Calculated properties

We ran HSE06 on Cd5Mg2STe6 (Cm) (-2% uniaxial strain along [010]) and found that its computed band gap is 1.69 eV. When 4H-ZnS (-2% uniaxial strain along [1-100]) is calculated with Stillinger-Weber (force field), the V/N is 19.7 Å³/atom. Measurements on unstrained ZnS (4-layer polytype, P63mc) find a volume of 19.81 Å³/atom (diffraction). We ran SevenNet-l3i5 (machine-learned potential) on ScPdGa (P-6m2) and found that its Debye temperature (elastic) is 218.1 K. When K2NiF4-type Ca2SiO4 is calculated with MACE-MPA-0 (machine-learned potential), the Hill shear modulus is 107.2 GPa, the Young's modulus (Voigt–Reuss–Hill average) is 262.1 GPa, the single-crystal elastic constant C11 is 268.5 GPa, the single-crystal elastic constant C12 is 82.31 GPa, the single-crystal elastic constant C13 is 108.0 GPa and the single-crystal elastic constant C33 is 286.1 GPa. Measurements on Ca2SiO4 (phase not stated) find a Young's modulus of 140 GPa. We ran r2SCAN on InCdZn6Ca8 (Cmmm) (remark: doubtful: the k-mesh, or the interpolation on it, may be too coarse) and found that its lattice parameter a is 7.444 angstrom, its b is 14.89 angstrom and its c lattice constant is 7.335 angstrom. We ran rev-vdW-DF2 on TiHf2S4Se2 (Cm) (remark: doubtful: the gap is so narrow that the bands may be crossed or inverted) and found that its computed smallest valence-to-conduction band gap at the same k-point is 0.249 eV. When Cu21RhIr2 (P2/m) is calculated with HSE06, the V/N is 12.3 Å³/atom. We ran r2SCAN on BiCuCs2Cl6 (I4/mmm) (on the lattice of Cs2CuAuCl6) and found that its single-crystal elastic constant C33 is 33.57 GPa, its single-crystal elastic constant C44 is 12.75 GPa, its Voigt-Reuss-Hill Poisson ratio ν_VRH is 0.332, its isotropic aggregate VP is 3.433 km s⁻¹, its transverse acoustic velocity vT in polycrystalline form is 1.722 km s⁻¹ and its Debye temperature (elastic) is 189.0 K. We ran PBEsol on Ga4B3N7 (R3m) and found that its V/N is 9.0 Å³/atom. When HgMg4S5 (I-4) (+4.5% uniaxial strain along [110]) is calculated with HSE12, the computed band gap is 3.64 eV. When Al2NiNd (Cmcm) (+2% uniaxial strain along [001]) is calculated with PBEsol, the longest Al bond length in the first coordination shell is 2.764 angstrom. When BiLaRb2S4 (P2/m) is calculated with r2SCAN, the CBM effective mass is 0.43 mₑ. We ran PET-OMAD-S (machine-learned potential) on Ge4SnSTe4 (R-3m) and found that its lowest q = 0 optical phonon frequency ν_opt (minus sign if imaginary) is -83.28 cm-1. We ran SevenNet-l3i5 (machine-learned potential) on Ru3Fe (I4/mmm) (remark: not the ground state) and found that its lowest q = 0 optical phonon frequency ν_opt (minus sign if imaginary) is -28.17 cm-1. We ran PBEsol on Pt4Ge (P-1) and found that its DOS within ~0.2 eV of EF is 0.644 states/eV per atom. When GaAuCu2Se4 (I-42m) (-1% biaxial strain in the (100) plane) is calculated with PBEsol+DMFT, the computed band gap is 0.00 eV.